DFT (r2SCAN) predicts that elemental silicon-XII (remark: doubtful: it includes the strain energy of another functional's geometry) has a total energy per atom referenced to the hexagonal diamond (lonsdaleite) phase of 176.4 meV/atom.
PBE+D3(BJ) predicts that S9 Se1 Sn4 V1 (space group P3m1, no. 156) (+2.4% equibiaxial strain in (0001), other strain components zero) has a magnetic moment of 0.07 Bohr magnetons per atom.
DFT (LDA) gives Mn1 Mo1 P2 (space group P-3m1, no. 164) a V/N of 12.9 A^3/atom.
PET-MAD-S 1.6 (machine-learned potential) predicts that BaSrTi2O6 (BST 50/50) (space group Amm2, no. 38) (+1.5% uniaxial deformation along [001]) has a V/N of 12.5 A^3/atom.
DFT (PBEsol) gives B4 Ce1 Ni6 Y1 (space group P6/mmm, no. 191) a density of 7.859 g/cm3, an average nearest-neighbor distance ⟨dNN⟩ of 2.226 angstrom, an a of 5.015 angstrom, a unit-cell parameter c of 6.059 angstrom and an average of the 4 shortest interatomic distances from the Ni site of 2.095 angstrom.
DFT (PBEsol) gives 4H-gold a V/N of 17.0 A^3/atom. Experimentally, Au (Fm-3m) has a volume of 16.88 Å³/atom (293 K, diffraction).
HSE06@PBE predicts that Br3 I1 Mg2 (space group P3m1, no. 156) (under an applied pressure of 3 GPa) has a theoretical direct band gap of 4.088 eV.
DFT (PBEsol) gives Al1 Ga3 P4 (space group P-43m, no. 215) (biaxially strained by +1.2% in the (001) plane) an ε(0) of 12.3.
DFT (PBE) gives C12 Li1 Zn1 (space group P6/mmm, no. 191) (remark: doubtful: it relaxed to a cell whose proportions differ from the given one's by over 8%) a V/N of 13.0 A^3/atom.
DFT (PBEsol) gives arsenopyrite iron arsenide sulfide (biaxially strained by +1% in the (100) plane) an E_strain of 3.500 meV/atom and an avg. in-plane stress (+ = tension) of 4.146 GPa.
DFT (PBEsol) predicts that L12 Ni3Pt (space group Pm-3m) has a bulk modulus of 236 GPa.
WC predicts that wurtzite zinc monoselenide has a reciprocal of the direction-averaged inverse hole effective mass of 0.242 m_e. Measurements on ZnSe (zincblende, F-43m) find a hole mass of 0.6 m_e.
DFT (PBE) predicts that Au1 In1 Sn1 (space group P3m1, no. 156) has a density of 9.511 g/cm3, an average nearest-neighbor distance ⟨dNN⟩ of 2.848 angstrom, an a of 3.747 angstrom, a unit-cell parameter c of 6.181 angstrom and an average of the 12 shortest interatomic distances from the Au site of 3.299 angstrom.
DFT (r2SCAN) predicts that beta1-Cu3Al has a density of 7.470 g/cm3, an average nearest-neighbor distance ⟨dNN⟩ of 2.505 angstrom, an a of 5.784 angstrom and a shortest interatomic distance involving Cu of 2.505 angstrom. Measurements on Cu3Al (Fm-3m) find a = 5.832 Å (Fe3Al type (D0_3)).
DFT (LDA) gives a 2D slab of Sb2 Se1 Te2 a min. optical phonon freq. at Γ (imag. as negative) of 48.20 1/cm.
DFT (r2SCAN) gives Ni3Au3Sn2 (space group R-3m) (+2% biaxial strain in the (10-10) plane) an electronic density of states near the Fermi level (within about 0.2 eV) of 0.434 states/eV per atom, an E_strain of 2.203 meV/atom and an avg. in-plane stress (+ = tension) of 1.500 GPa.
DFT (PBEsol) predicts that Al2 Co1 Ni1 (space group Pmc21, no. 26) has a formation enthalpy of -0.48 eV per atom.
WC predicts that Pt2Si (space group P-62m) has a theoretical Eg of 0.00 eV.
CHGNet 0.3.0 (machine-learned potential) predicts that 14H-carborundum (biaxially strained by +0.5% in the (10-10) plane) has a V/N of 10.5 A^3/atom. In experiments on unstrained SiC (P3m1), the volume is 10.35 Å³/atom (diffraction).
GFN1-xTB (tight binding) gives Cd1 Pb5 Te6 (space group C2/m, no. 12) (-1% uniaxial deformation along [100]) an E_strain of 0.397 meV/atom and a σ_uniaxial (tensile > 0) of -0.451 GPa.
DFT (r2SCAN) predicts that Hf3 Si3 Ti2 (space group P63/mcm, no. 193) has a formation enthalpy of -0.87 eV per atom.
PET-OMat-S (machine-learned potential) gives Cl6 Cs1 Sn2 Tl1 (space group P4/mmm, no. 123) a V/N of 35.3 A^3/atom.
RPBE predicts that NaCl-type calcium monotelluride has a V/N of 34.2 A^3/atom. When it is measured, the volume is 31.93 Å³/atom (diffraction).
DFT (PBE) gives Ag6 Co5 Ir1 (space group P3m1, no. 156) a formation enthalpy of 0.30 eV per atom.
BLYP predicts that Ba1 O6 Ti2 Zr1 (space group R32, no. 155) (under an applied pressure of 6 GPa) has a magnetic moment of 0.16 Bohr magnetons per atom.
PBEsol+D3(BJ) predicts that Ba1 O6 Pb2 Sr1 (space group Pmma, no. 51) (Pmma-ordered, unlike-pair fraction 33%) has a theoretical Eg of 0.36 eV.
PET-OMAD-S (machine-learned potential) predicts that B1 In1 Si1 (space group P63/mmc, no. 194) has a min. optical phonon freq. at Γ (imag. as negative) of -47.38 1/cm.
DFT (LDA) predicts that Se4 Sn1 Zr1 (space group P2/m, no. 10) (biaxially strained by -3% in the (100) plane) has a V/N of 23.6 A^3/atom.
PET-OMAD-S (machine-learned potential) predicts that Ni2Ge (space group P63/mmc) (+3% uniaxial strain along [0001]) has an E_strain of 6.753 meV/atom and a σ_uniaxial (tensile > 0) of 6.053 GPa.
HSE06@PBE predicts that Ge3N4 (space group I-43d) (-2.25% biaxial strain in the (110) plane) has a theoretical direct band gap of 3.251 eV.
SevenNet-0 (machine-learned potential) predicts that Al1 Cu1 In1 (space group F-43m, no. 216) (at the lattice parameters of AuInAl) (remark: without LO-TO splitting) has a maximum zone-center phonon frequency (no LO-TO splitting) of 132 1/cm.
PET-OMat-S (machine-learned potential) gives Al1 In1 P1 Sb1 (space group P3m1, no. 156) a C44 of 22.18 GPa, a polycrystalline Poisson's ratio ν (Hill average) of 0.276, an empirically estimated Vickers hardness of 4.125 GPa, a polycrystalline longitudinal sound velocity of 4.516 km s⁻¹, a polycrystalline transverse sound velocity of 2.511 km s⁻¹ and a Debye temperature ΘD from the average sound velocity of 273.5 K.